DFT results

Calculations on Hf3Ge3N8 (R-3m) (+3% biaxial strain in the (11-20) plane) with r2SCAN meta-GGA yield a calculated band gap of 1.64 eV. Calculations on Sn2Si3 (Imm2) (on the lattice of Ge2Si3) with HISS yield a calculated band gap of 0.00 eV. Calculations on monoclinic FrNa$_2$I$_2$Br (Cm) with r2SCAN0 yield a calculated band gap of 5.11 eV. With HSE06 hybrid DFT, we obtain for BSi$_2$As (I-42d) (-0.5% biaxial strain in the (100) plane) a calculated band gap of 0.57 eV. Calculations on CaIrN (P42/mmc) with HISS (remark: doubtful: it relaxed to a cell whose proportions differ from the given one's by over 8%) yield a calculated band gap of 0.00 eV. With HSE12, we obtain for intermetallic InCu$_2$Sn$_4$ (R-3m) (-2% biaxial strain in the (11-20) plane) a calculated band gap of 0.00 eV. Calculations on the calcium zinc silicide CaZnSi (P4/nmm) with HSE06 hybrid DFT yield a calculated band gap of 0.00 eV. With AM05, we obtain for intermetallic BaPtSn (P-6m2) a calculated band gap of 0.00 eV. With HISS, we obtain for ordered Sn$_{0.5}$Ge$_{0.25}$Si$_{0.25}$ (I-42d) a calculated band gap of 1.04 eV. Calculations on the lithium copper rhodium sulfide LiCu$_2$Rh$_3$S$_6$ (R-3) with SCAN yield a calculated band gap of 0.56 eV. Calculations on MgZnTe2 (R3m) (+1.5% biaxial strain in the (0001) plane) with DD-r2SCANH yield a calculated band gap of 2.40 eV. Calculations on Pb$_2$Cs$_2$Br$_3$Cl$_3$ (Cm) with B3LYP yield a calculated band gap of 4.41 eV. Experimentally, CsPbBr1.5Cl1.5 (alloy, Pnma) has a band gap of 2.6 eV (diffuse reflectance). Calculations on Ga2AlPAs2 (P3m1) (+1.5% biaxial strain in the (0001) plane) with GW (G0W0@r2SCAN) yield a calculated band gap of 2.01 eV. Calculations on the magnesium zirconium phosphide MgZr$_3$P (Pm-3m) with DFT-LDA yield a calculated band gap of 0.00 eV. Calculations on cubic double perovskite NbAlSr$_2$O$_6$ (-1% biaxial strain in the (001) plane) with r2SCAN meta-GGA yield a calculated band gap of 3.43 eV. Calculations on CuPt-type In$_{0.5}$Al$_{0.5}$P (at 3 GPa) with rVV10 yield a calculated band gap of 1.31 eV. Measurements on In0.5Al0.5P (zincblende random alloy, F-43m) find a smallest direct gap of 2.6 eV (film, low-temperature optical absorption). Calculations on intermetallic Nb$_4$PdIn (P2/m) with HSE06 hybrid DFT yield a calculated band gap of 0.00 eV. Calculations on RbLi2BiBr3Cl3 (P1) (-1% biaxial strain in the (100) plane) with r2SCAN meta-GGA yield a calculated band gap of 4.00 eV. Calculations on post-perovskite MgGeO3 (Cmcm) (-1% biaxial strain in the (010) plane) with HSE06 hybrid DFT yield a calculated band gap of 4.93 eV. Experiment gives unstrained MgGeO3 (Pbca) an optical gap of 5.68 eV (polycrystal, 295 K, diffuse reflectance). Calculations on F (Fmmm) (at 3 GPa) with r2SCAN-L yield a calculated band gap of 2.67 eV. Calculations on ordered Si$_{0.5}$Ge$_{0.5}$ (P3m1) with GLLB-SC yield a calculated band gap of 0.85 eV. Experiment gives Si0.5Ge0.5 (alloy, amorphous) an optical gap of 1.45 eV (film, hydrogenated a-Si,Ge:H, about 50 at.% Ge, glow discharge, Tauc plot). With HSE06 hybrid DFT, we obtain for K3GeSe3 (C2/m) (-3.6% biaxial strain in the (010) plane) a calculated band gap of 2.91 eV. With B1WC, we obtain for Ca2CuN2 (C2/m) a calculated band gap of 1.27 eV. Calculations on rock-salt MgSe (Fm-3m) with PBE0 yield a calculated band gap of 3.37 eV. In experiments on MgSe (zinc blende, F-43m), the band gap is 4.05 eV (300 K). With HSE06 hybrid DFT, we obtain for AlGaB$_2$As$_4$ (Cm) (on the lattice of GaAlB2P4) a calculated band gap of 0.93 eV. With HSE06 hybrid DFT, we obtain for WMoSn (I4/mmm) (-1% biaxial strain in the (001) plane) a calculated band gap of 0.00 eV. With r2SCANh, we obtain for lithium niobite (NbLiO$_2$) (+2.4% biaxial strain in the (11-20) plane, other dimensions held) a calculated band gap of 2.18 eV. Calculations on Li2Bi2O2SSe (P4mm) with HISS yield a calculated band gap of 2.44 eV. With vdW-DF-C09, we obtain for the tin lead tungsten sulfide SnPbW$_2$S$_8$ (P1) a calculated band gap of 0.00 eV. With HSE03, we obtain for intermetallic MgTaAu$_2$ (P4/mmm) (on the lattice of MgTaIr2) a calculated band gap of 0.00 eV. With HISS, we obtain for intermetallic Ti$_3$Ag$_4$ (I4/mmm) a calculated band gap of 0.00 eV. With DFT (PBEsol), we obtain for intermetallic TaAl (P2$_1$/m) a calculated band gap of 0.00 eV. When TaAl (phase not stated) is measured, the band gap is 0 eV (metallic, no gap).